First-principles data

Compound, Symmetry, Case, Theory, Remark, V/N [Å3/atom], lab value
NaFeAlH6, P312, -0.75% biaxial strain in the (0001) plane, r2SCAN, -, 9, -
monoclinic Y₂CuAgSe₄, "Pm, monoclinic", -, MACE-MPA-0 (machine-learned potential), -, 25, -
triclinic C₂₆H₁₆, "P1̄, triclinic", at p = 2 GPa, r2SCAN+D3(BJ), -, 8, "C26H16 (P-1) at ambient pressure: volume 9.36 Å³/atom (123 K, diffraction)"
La4BiAs2Te, Imma, -, PBEsol, -, 31, -
trigonal Mg₂BeCd₃Te₆, "P3m1, trigonal", "biaxial ε_∥ = -0.5%, (0001) plane", r2SCAN, -, 32, -
tetragonal Pt₃AuPd₂Cu₆, "I4mm, tetragonal", "biaxial ε_∥ = +1.5%, (100) plane", EAM (force field), -, 13, -
orthorhombic Sc₂Co₄MgZn, "Amm2, orthorhombic", -, HSE06, -, 13, -
Y5Ti3N8, R-3m, -, HSE06, -, 12, -
orthorhombic DyLuNi₂Ga₄, "Amm2, orthorhombic", -, PBEsol, not the ground state, 16, -
SrMnP, P4/nmm, at 4.5 GPa, PBEsol, -, 20, -
orthorhombic MgZr₃Ir₂NiZn₂, "Amm2, orthorhombic", -, HSE03+SOC, -, 17, -
monoclinic Cd₄HgS₄Te, "Cm, monoclinic", "biaxial ε_∥ = -1.6%, (001) plane", r2SCAN, -, 27, -
tetragonal Ta₂Co₂Al, "P4/mbm, tetragonal", "biaxial ε_∥ = +3%, (001) plane", MS-B86bl, -, 15, -
trigonal BaSrSc₄O₈, "P3̄1m, trigonal", -, LAK, -, 17, -
orthorhombic Ti₂MnPt₂CoAl₂, "C222, orthorhombic", C222-type ordering, PET-OMat-S (machine-learned potential), -, 14, -
Zr3Ga2, P4/mbm, -, PBEsol, -, 19, volume 19.94 Å³/atom (diffraction)